Crystal  Symmetry  Functional  Bulk modulus B [GPa]  lab value
Mg3Hg2Se5  #119  r2SCAN+rVV10  52  -
BiSc3S6  #11  r2SCAN+rVV10  79  -
Ba2SrI6  P-62m  r2SCAN+rVV10  28  -
1T-NbS2  -  r2SCAN+rVV10  47  NbS2 (phase not stated): bulk modulus = 57 GPa
TiN  -  LDA  322  bulk modulus = 292 GPa
TaNbN  #129  r2SCAN  272  -
rhombohedral Sb2Te3  R-3m  r2SCAN+U+rVV10  31  bulk modulus = 40 GPa (equation of state with B' = 4.0)
Cu2CdGeTe4  #82  r2SCAN+rVV10  54  -
SrPd6HgBi4  #2  r2SCAN  73  -
CaGa2  #194  r2SCAN  55  -
Pd3AuBi6Sb2  #148  r2SCAN+rVV10  85  -
Mn2NbS6  #12  r2SCAN  28  -
YbAl2Ge2  #164  r2SCAN  68  -
Sc4ZrN4  #87  r2SCAN+rVV10  180  -
orthorhombic ZrMo2O8  -  r2SCAN  58  ZrMo2O8 (α, P-31c): bulk modulus = 17 GPa
Ba7Ir6O19  #12  r2SCAN  113  -